Calculated properties

Formula & Space group & System & Method & Remark & Theoretical electronic band gap [eV] & experimental value \\
\hline
Sc$_4$ZrAg & P4/mmm & (110) slab, slab thickness = 9.0 Å & HSEsol & - & 0.00 & - \\
Mo$_4$Te$_5$S$_3$ & Cm & - & GLLB-SC & - & 1.35 & - \\
Ge5Si & P21/m & - & DFT-HSE06 & - & 0.84 & - \\
beryllium oxide & P6$_3$/m & (0001) slab, slab thickness = 4.1 Å & DFT-HSE06 & - & 6.96 & bulk BeO (wurtzite, P63mc): band gap = 10.6 eV \\
Nb$_2$W$_3$Mo$_4$ & P-3m1 & - & DFT-r2SCAN & - & 0.00 & - \\
Sc$_7$Rh$_2$Se$_2$ & Imm2 & (010) slab, slab thickness = 21.0 Å & DFT-HSE06 & - & 0.00 & - \\
TlGeF$_2$Br & P2$_1$/m & - & DFT-HSE06 & - & 3.55 & - \\
Al$_2$Cu & P2$_1$/m & - & r2SCAN+D4 & - & 0.00 & Al2Cu (Al2Cu type, I4/mcm): band gap = 0 eV (a metal, no gap) \\
Mn2Cr3AlSe8 & R-3m & - & DFT (LDA) & doubtful: the gap is so narrow that the bands may be crossed or inverted & 0.02 & - \\
Ge2SbTe4 & C2/m & (110) surface, 3.9 Å film & DFT-HSE06 & - & 0.00 & - \\
K$_2$Sb$_2$STe$_2$Se & P1 & - & mBEEF & - & 1.33 & - \\
SnGeBi$_4$Te$_8$ & Cm & - & LAK & - & 0.32 & - \\
Pt4SnGe3Se4 & P1 & - & DFT-r2SCAN & - & 0.45 & - \\
Ga$_2$Ge$_2$O$_7$ & P2$_1$/c & (010) slab, slab thickness = 4.9 Å & r2SCAN+D3(BJ)-ATM & - & 2.76 & - \\
Ti$_2$RhPtCuAgAl$_2$ & I-4 & - & HISS+SOC & - & 0.00 & - \\
ullmannite-type IrBiS & - & - & DFT-PBEsol & - & 0.68 & - \\
La$_4$Zr$_3$ScBi$_2$Sb$_2$ & C2 & - & DFT-HSE06 & - & 0.00 & - \\
Nb$_2$Mo$_4$IrRh & Pm & - & DFT-HSE06 & - & 0.00 & - \\
Cu11Al & P-62m & (10-10) surface, 3.8 Å film & DFT-HSE06 & - & 0.00 & - \\
TlHfS$_2$F & P2$_1$/m & (010) slab, slab thickness = 7.3 Å & DFT-HSE06 & - & 3.22 & - \\
YbAl$_2$Si$_2$ & P-3m1 & (11-20) slab, slab thickness = 16.5 Å & DFT-r2SCAN & - & 0.00 & - \\
Sn$_4$SeS$_4$ & I4/m & - & DFT-HSE06 & - & 0.00 & - \\
Cs$_5$CuBi$_2$ & R-3m & (11-20) slab, slab thickness = 9.7 Å & HISS+SOC & doubtful: the gap is so narrow that the bands may be crossed or inverted & 0.04 & - \\
Sr$_2$Pd$_2$Ga & Fdd2 & (100) slab, slab thickness = 7.6 Å & DFT-HSE06 & - & 0.00 & - \\
KNaBeGeCl6 & R3 & - & DFT-HSE06 & - & 5.34 & - \\
Mg4PdZn2 & R-3m & (0001) surface, 7.2 Å film & DFT-HSE06 & - & 0.00 & - \\
Li$_2$Nb$_2$Se$_3$S & P3m1 & (11-20) slab, slab thickness = 3.4 Å & DFT-r2SCAN & - & 0.00 & - \\
TiV2 & P63/mmc & (10-10) surface, 13.0 Å film & DFT-HSE06 & - & 0.00 & - \\
NbCo & P63/mmc & (10-10) surface, 12.9 Å film & DFT (LDA) & - & 0.00 & - \\
La2Rh2In & P4/mbm & - & HSE12 & - & 0.00 & - \\
ZrTi$_3$Ni$_4$In$_2$Sb$_2$ & C2 & - & DFT-PBEsol & - & 0.45 & - \\
Rh$_3$Ni$_4$ & - & (001)-oriented film, parent-cubic {100} orientation, with a thickness of about 12 Å & PBEsol+SOC & - & 0.00 & - \\